First-principles data

Compound; Space group; Theory; Volume [Å³/atom]; experimental value
CsLaO2; P63/mmc; DFT (PBEsol); 20.5; -
tetragonal lithium gallium hydride; I4̄2m; DFT (PBEsol); 9.8; -
monoclinic Na₂ZnTe₂; C2/m; r2SCAN+rVV10; 35.5; -
tetragonal NaLi₂Sn₂; P4/mbm; r2SCAN meta-GGA; 23.0; -
monoclinic Y₂Nb₃Ge₄; P2₁/c; r2SCAN meta-GGA; 18.9; -
tetragonal NaAlSe₂; I4/mcm; HSE06 hybrid DFT; 23.1; NaAlSe2 (C2/c): volume = 24.88 Å³/atom (diffraction)
monoclinic CsHg₂ScCl₆; C2/m; r2SCAN+rVV10; 26.8; -
SrTe2Br; Cmcm; r2SCAN+rVV10; 31.5; -
ramsdellite titanium dioxide; -; r2SCAN+rVV10; 11.1; volume = 11.43 Å³/atom (diffraction)
tetragonal Pt₃SbP; P4mm; r2SCAN meta-GGA; 18.3; -
tetragonal KTlF₂; P4mm; r2SCAN meta-GGA; 20.4; -
trigonal K₂Ag₃BH₄; P3m1; r2SCAN meta-GGA; 18.9; -